First-principles data

According to vdW-DF2, Ti2GaN (P63/mmc) has a rigidity modulus μ of the isotropic aggregate of 91.3 GPa, an isotropic modulus of elasticity E of 223 GPa, an isotropic Poisson's ratio of 0.222, a stiffness matrix element C11 of 251 GPa, a stiffness matrix element C12 of 65.5 GPa and a stiffness matrix element C13 of 84.1 GPa.

At the r2SCAN+U level, spinel Co$_3$O$_4$ shows a computed direct gap E$_g$^dir of 2.48 eV.

According to optB86b-vdW, MAX-phase AlCr$_2$C has a rigidity modulus μ of the isotropic aggregate of 135 GPa, an isotropic modulus of elasticity E of 324 GPa, an isotropic Poisson's ratio of 0.201, a stiffness matrix element C11 of 355 GPa, a stiffness matrix element C12 of 71.7 GPa and a stiffness matrix element C13 of 104 GPa. In experiments on it, the shear modulus is 116 GPa (211 MAX phase), the Young's modulus is 285 GPa (ceramic) and the Poisson's ratio is 0.2.

At the r2SCAN+D4 level, w-AlN shows a rigidity modulus μ of the isotropic aggregate of 133 GPa, an isotropic modulus of elasticity E of 331 GPa, an isotropic Poisson's ratio of 0.242, a stiffness matrix element C11 of 413 GPa, a stiffness matrix element C12 of 141 GPa and a stiffness matrix element C13 of 108 GPa. Experimentally, it has a shear modulus of 128 GPa (isotropic average), a Young's modulus of 345 GPa (hexagonal), a Poisson's ratio of 0.238 (ceramic), a C11 of 410 GPa (wurtzite, 300 K), a C12 of 140 GPa (hexagonal, single crystal, extracted by fitting measured SAW data, surface acoustic wave velocities) and a C13 of 99 GPa.

At the revPBE level, double perovskite WZnBa$_2$O$_6$ shows a high-frequency dielectric constant ε$_∞$ of 4.88.

According to DFT (PBE), Heusler Ni2VSn (Fm-3m) has a volume per atom of 13.9 A^3/atom. Experiment gives it a volume of 13.74 Å³/atom (diffraction).

At the revPBE level, FeKO$_2$ (Pbca, No. 61) shows a formation energy from the elements of -1.44 eV atom⁻¹. Experiment gives it a formation enthalpy of -691 kJ/mol (298 K, thermochemical tables).

At the BLYP level, TaFe2 (P63/mmc) shows a magnetization M of 0.28 μB per atom.

According to B3LYP, spinel Co$_2$ZnO$_4$ has an ω$_{max}$(Γ) with LO-TO splitting of 726 cm^-1.

According to AM05, Au$_2$V (Cmcm, No. 63) has a formation energy from the elements of -0.03 eV atom⁻¹.

According to DFT-LDA, NaInTe$_2$O$_6$ (Pbca, No. 61) has a computed direct gap E$_g$^dir of 2.93 eV.

According to MS2, ZrSiS (P4/nmm) (remark: without LO-TO splitting) has a highest Γ-point phonon frequency of 348 cm^-1. Experimentally, it has a highest zone-centre phonon of 347 cm⁻¹ (tetragonal PbFCl-type, single crystal, 300 K, Raman spectroscopy).